DFT results

NiAu8 (space group I4/mmm), +2% uniaxial strain along [100]
functional: GGA-PBEsol
volume per atom: 16.3 A^3/atom

monoclinic Cl4P3SbZn4 (space group Cm)
functional: rev-vdW-DF2
volume per atom: 23.5 A^3/atom

tetragonal calcium sulfate (CaSO4) (space group I41/a)
functional: AM05
volume per atom: 11.5 A^3/atom
experiment: CaSO4 (Cmcm): volume = 12.72 Å³/atom (diffraction)

trigonal ordered Sc2Ni3Si0.5Ge0.5 (space group P-3m1), under uniaxial strain of -0.8% in the [11-20] direction
functional: r²SCAN
volume per atom: 13.8 A^3/atom